Calculated properties

H interstitial in amorphous In-Ga-Zn-O (In:Ga:Zn = 2:1:3)
functional: DD-PBE0
remark: a learned potential made the glass; not checked against measurements; some of its traps are shallow in r2SCAN, and may ionise in a larger cell
σ[ε(+1/-1)], site-to-site: 0.21 eV
σ of ε(+1/-1) over sites, after any downhill hop at each charge: 0.22 eV

GaMe2Cl adsorbed on hydroxylated α-Al2O3(0001), with 15.3 bridging OH per nm², coverage 0.73 per nm², intact
functional: r2SCAN+rVV10
net Bader charge of the adsorbate: -0.04 e
VL shift upon adsorption: 1.01 eV

amorphous InZnO_x (In/Zn = 2/1), In atom (bonded to 5 O at 2.12 to 2.20 Å), no defects, quench #1
functional: HSE06 on r2SCAN geometries
remark: such values missed their lab check, which had only other elements; a learned potential made the glass
¹¹⁵In quadrupole coupling C_Q (eQV_zz/h): 246 MHz

fluorinated monoclinic HfO2(-111), with 18.3 F per nm², one impact of a neutral 50 eV Ar atom, incident along the normal, aimed at a point 0.1 Å from the middle of the widest gap between the top atoms, on a line that passes 1.73 Å from F 1.0 Å above the top and 1.85 Å from F 0.3 Å above the top, slab at 0 K, depths below the host's highest atom, negative above it
functional: r2SCAN molecular dynamics
remark: one trajectory, not a mean
potential energy change at 0.8 fs: -0.03 eV
potential energy change at 5 fs: -0.01 eV
potential energy change at 9.2 fs: 0.39 eV
potential energy change at 13.4 fs: 2.37 eV
potential energy change at 17.8 fs: 10.76 eV
potential energy change at 23.1 fs: 36.28 eV

reaction Ag(N2)(g) + e⁻ → Ag⁻(g) + N2(g)
functional: r2SCAN-D4//ωB97X-D3(BJ)
remark: not checked against measurements
thermochemical onset at 0 K: -1.20 eV

α-cristobalite SiO2(101) surface with 4.9 single silanol groups per nm², surface O atom (bonded to H and Si, and to Hf of the adsorbate; level with the adsorbate-free surface's top heavy atom) beside the adsorbed product of the step O-HfCl3* + NH3 → O-HfCl2(NH2)* + HCl (earlier: HfCl4 binds at O-H and loses Cl as HCl), at a coverage of 0.61/nm²
functional: r2SCAN on r2SCAN+rVV10 geometries
remark: the product may have lower forms
Bader atomic charge q(O) in the electronic ground state: -1.47 e
Bader charge on O in the core-hole state, including the charge of the hole: -0.89 e

Re_Hf in free-standing monolayer 1T-HfS2
functional: r2SCAN+rVV10
remark: such values missed their lab check
trap level E_t − E_v (2+/1+): -0.45 eV
trap depth E_c − E_t (2+/1+): 2.08 eV
(+2/+1) charge transition level relative to the vacuum level: -7.16 eV
trap level E_t − E_v (1+/0): -0.08 eV
trap depth E_c − E_t (1+/0): 1.71 eV
(+1/0) charge transition level relative to the vacuum level: -6.79 eV

amorphous InGaZnO4 (cooled at 3 K/ps), O atom (bonded to 2 Ga and 2 Zn; 3.22 Å from the defect) at an O vacancy (charge +2; the missing O was bonded to 2 In, 1 Ga and 1 Zn; nearest metals In at 2.3 Å, Zn at 2.4 Å, In at 2.4 Å, Ga at 2.7 Å and Zn at 3.2 Å)
functional: r2SCAN
remark: not checked against measurements; a learned potential made the glass; without the cell's charged background, about 0.2 eV higher per unit of positive charge; with the core hole its sign may differ
initial-state contribution to the O 1s binding energy shift from the average over O atoms in the defect-free film: 0.86 eV
O 1s binding energy shift without final-state effects, relative to the same atom in the absence of the defect: 0.44 eV

gas-phase dissociative electron attachment e⁻ + GeMe(vinyl) → GeMe⁻ + C2H3
functional: CCSD(T)//ωB97X-D3(BJ)
remark: not checked against measurements
thermochemical onset at 0 K: 2.38 eV

neutral Be atom interacting with a neutral Na atom in vacuum, lowest electronic state found, head-on collision, vs. center-of-mass energy
functional: scalar-relativistic CCSD(T)
remark: not checked against measurements
minimum internuclear distance at a collision energy of 1000 eV: 0.2092 angstrom
minimum internuclear distance at a collision energy of 3000 eV: 0.1113 angstrom

Ge in Fd-3m, B on Ge's site at the perfect screw dislocation, Burgers vector 1/2⟨110⟩, line along ⟨110⟩, core structure: glide set, reconstructed with a double period, one defect per 16.1 Å of line
functional: HSE06 on r2SCAN geometries
remark: not checked against measurements; an electronic state is unsure
most stable charge state at the dislocation core with the Fermi level 48% of the way up the gap: -1 e
lowest-formation-energy charge state in the bulk crystal, E_F − E_V = 48% of E_g: -1 e

Ru(0001) with a quarter monolayer of atomic oxygen adsorbed at hcp hollows in a (2×2) arrangement, surface Ru atom (bonded to 9 Ru, and to Se of the adsorbate; 1.2 Å below the adsorbate-free surface's top heavy atom) beside intact adsorbed H2Se, at a coverage of 0.99/nm²
functional: r2SCAN on r2SCAN+rVV10 geometries
remark: at best metastable, as a reacted form is lower
Bader atomic charge q(Ru) in the electronic ground state: 0.00 e
Bader charge on Ru in the core-hole state, including the charge of the hole: -0.29 e

cubic SiP2
functional: optB88-vdW//rev-vdW-DF2
remark: not checked against measurements
enthalpy of formation (from solid Si and black phosphorus): -0.10 eV atom⁻¹

elementary step Rh(CH2CHCH2)(CO)* → Rh(CH2CHCH2)* + CO* on Si-terminated RhSi(011) in the MnP structure (b < a < c setting)
functional: harmonic transition-state theory on RPBE//rev-vdW-DF2
remark: only an estimate, as no saddle converged
log10(k_f/s⁻¹) at 200 °C: -2.8
log10(k_f/s⁻¹) at 300 °C: -0.2
log10(k_f/s⁻¹) at 400 °C: 1.6
base-10 logarithm of the per-site reverse rate constant in s⁻¹ at 300 °C and unit coverages: 3.1

S substituting for Si at the metastable form of the coincidence interface of C54 TiSi2(001) with N-terminated wurtzite AlN(000-1), one solute atom per 0.79 nm², matched at 4:9 surface cells, rotated by 0.1°, AlN strained by 2.5% and 1.9%, with a the shortest axis and c the longest
functional: RPBE
remark: the same calculation in r2SCAN missed its lab check; an idealized interface, with no sites tried inside the AlN; the clean interface may be only metastable; the conductor would break within itself first; includes a transfer of charge that parted faces wouldn't have
ΔW_sep per solute atom (Rice-Wang), solute on the AlN fracture surface, negative for embrittlement: 0.21 eV

elementary step CH2C(CH2)O* + O* → CH2C(CH)O* + OH* on Cu(111)
functional: optB88-vdW//rev-vdW-DF2
remark: the same calculation in rev-vdW-DF2 missed its lab check
reaction barrier referenced to the separately adsorbed reactants: 1.31 eV

bare rutile TiO2(110), etch step CH3F(g) → CH3 (on 1 O) + F (on 1 Ti) (CH3F breaking its C-F bond), 1.15 nm² cell
functional: ωB97M-V//r2SCAN+rVV10
remark: not checked against measurements; sensitive to the slab's thickness
energy of adsorption before the reaction step (negative if bound): -0.77 eV
reaction energy referenced to the separated reactants: -1.88 eV

amorphous oxide with a metal composition of In:Ga:Zn = 1:1:2, O atom (bonded to 1 In, 1 Ga and 1 Zn; 2.62 Å from the defect) at interstitial H (charge -1; as a hydroxyl; nearest metals In at 2.5 Å, In at 2.6 Å, In at 2.8 Å, Zn at 2.8 Å and Ga at 3.0 Å)
functional: LAK on r2SCAN geometries
remark: such values missed their lab check; a learned potential made the glass; metals trap two of the electrons, and in HSE06 such forms are almost never as stable as charge +1; includes a lasting rearrangement of the glass
nuclear quadrupole coupling constant C_Q of ¹⁷O: 5.29 MHz

gaseous HfCpBr⁻, anion of: bromo(cyclopentadienyl)hafnium
functional: ωB97M-V//ωB97X-D3(BJ)
ground state multiplicity M: 2

dissociative attachment of a free electron to TaOF3 (gas phase, products TaF3⁻ and O)
functional: r2SCAN-D4//ωB97X-D3(BJ)
remark: not checked against measurements
thermochemical onset at 0 K: 7.48 eV

the gas-phase reaction [CdI2]2 → 2 CdI2
functional: r2SCAN-D4//PBE0-D3(BJ)
remark: not checked against measurements
dissociation enthalpy ΔH at 298 K: 82.2 kJ mol⁻¹

free-standing rs-MgO(210) (bulk space group Fm-3m, thickness of 11 cation layers), before adsorption
functional: r2SCAN+rVV10
remark: not checked against measurements
effective co-ordination number of cation layer 1, counting inwards from each face and averaging the two: 3.9
effective co-ordination number of cation layer 2, counting inwards from each face and averaging the two: 4.9
effective co-ordination number of cation layer 3, counting inwards from each face and averaging the two: 5.8
effective co-ordination number of cation layer 4, counting inwards from each face and averaging the two: 6.0
effective co-ordination number of cation layer 5, counting inwards from each face and averaging the two: 6.0
effective co-ordination number of cation layer 6, counting inwards from each face and averaging the two: 6.0

LaPd2Si2 in No. 139, r2SCAN-relaxed structure
functional: PBEsol + Boltzmann transport with a constant relaxation time
remark: the same calculation in r2SCAN missed its lab check on Hall coefficients for a constant mean free path
295 K ordinary Hall coeff. (low field, B along a, − for electrons, + for holes): 1.47 ×10⁻¹⁰ m³/C
ordinary weak-field Hall coefficient at 295 K with the field along the c axis (negative for electron-like carriers): -2.24 ×10⁻¹⁰ m³/C
direction-averaged ordinary low-field Hall coefficient R_H at 295 K (negative for electrons): 0.236 ×10⁻¹⁰ m³/C

beta-Si3N4, indium-for-silicon substitution, direction-averaged, defect charge -1, carrier-phonon scattering not included
functional: r2SCAN + T-matrix and Boltzmann transport
remark: this method missed its lab check on dopants that give free carriers; the defect's scattering is probably a little low; may not be converged in the phonon mesh; this method makes the pure crystal's conductivity far too high
lattice heat conductivity for 1 × 10¹⁷ defects per cubic centimetre at 300 K: 203 W/(m·K)
κ_L at 300 K with 1 × 10¹⁸ defects/cm³: 192 W/(m·K)
lattice thermal conductivity (LTC) with 1 × 10^19 defects/cm^3 at T = 300 K: 142 W/(m·K)
κ_ph (T = 300 K, N_def = 1 × 10²⁰ cm⁻³): 63.0 W/(m·K)

wurtzite GaN in No. 186, calcium-for-gallium substitution, global-minimum configuration found for each charge state
functional: HSE06
remark: not checked against measurements
relaxation volume in charge state 0: 11.4 Å3
slope of the defect formation energy versus biaxial strain in the (001) plane (tensile positive) for charge state 0: -242 meV/%
dE_f/dε for uniaxial stress ∥ [100] (ε > 0 in tension, q = 0, min. over orientations): -85 meV/%
rate of change of the formation energy with uniaxial-stress tensile strain along [100], q = 0, highest value over orientations: -80 meV/%

a-CaMgSi2O6, reaction Ca-O + H2O → Ca-OH + H-O of one molecule with one Ca-O bond, at one 2.27 Å bond picked as typical, with the attacked Ca bonded to 6 O, and the leaving O to 1 Si and 2 Ca at angles of 117° and 135° to the bond, before the molecule comes
functional: r2SCAN+rVV10
remark: a learned potential made the glass
q_Bader(attacked Ca): 1.62 e
partial charge (Bader) on the leaving O: -1.59 e

H interstitial in amorphous In-Ga-Zn-O (In:Ga:Zn = 1:4:1), structure 5, 174 atoms per cell
functional: r2SCAN + transition-state theory
remark: a learned potential made the glass; not checked against measurements
H/D diffusivity ratio, D_H/D_D, at 100 °C: 1.3
H/D diffusivity ratio, D_H/D_D, at 200 °C: 1.3
H/D diffusivity ratio, D_H/D_D, at 300 °C: 1.3
H/D diffusivity ratio, D_H/D_D, at 400 °C: 1.3

the aqueous conversion of [CeCl(OH)(H2O)6]²⁺ (dodecahedral, singlet) to [CeCl(OH)(H2O)7]²⁺ (capped square antiprismatic, singlet), balanced by liquid water
functional: LC-ωPBE-D3(BJ)/SMD//B3LYP-D4 with no outer waters
remark: not checked against measurements
ΔG⦵ at 25 °C: 20.7 kJ mol⁻¹

rock-salt TiN in No. 225
functional: PBEsol
length of lattice vector a: 4.204 angstrom
measured: a = 4.246 Å (298 K, powder XRD)

bare Cu2O(111) surface, ordered monolayer of the carboxylic acid C13H23F3O2 (R-COOH → RCOO* + H*, R = 12,12,12-trifluorododecyl, H* on a surface anion)
functional: rev-vdW-DF2
remark: not checked against measurements; a non-stoichiometric surface may be more stable; a small difference, which magnifies errors; at one density or more, protons moved, so the layer isn't quite the equation's product; at one density or more, includes a rearrangement of the surface
differential reaction energy per molecule from 2.15 to 3.23 molecules/nm² (negative = favorable): -2.9 eV

Si(100)-(2×1) with H-Si-Si-H surface dimers (one H per dimer atom), reaction Si-H* + RuCp2 → Si-Ru(C5H5)* + CpH (RuCp2 = bis(cyclopentadienyl)ruthenium), 1.18 nm² slab cell, gas phase at 10 Pa
functional: transition-state theory on optB88-vdW//r2SCAN+rVV10
remark: r2SCAN+rVV10 missed its lab check on sticking probabilities
common logarithm of the net per-site reaction rate in s⁻¹ at 150 °C, competition from other reactions ignored: -14.4
common logarithm of the net per-site reaction rate in s⁻¹ at 250 °C, competition from other reactions ignored: -10.8
common logarithm of the net per-site reaction rate in s⁻¹ at 350 °C, competition from other reactions ignored: -8.6
common logarithm of the net per-site reaction rate in s⁻¹ at 450 °C, competition from other reactions ignored: -7.2

gaseous TaCl4(OEt), name: tetrachloro(ethoxo)tantalum
functional: ωB97M-V//ωB97X-D3(BJ)
ΔE for cation relaxation from the neutral equilibrium structure: -1.14 eV
energy change on structural relaxation of the anion after vertical electron attachment: -0.29 eV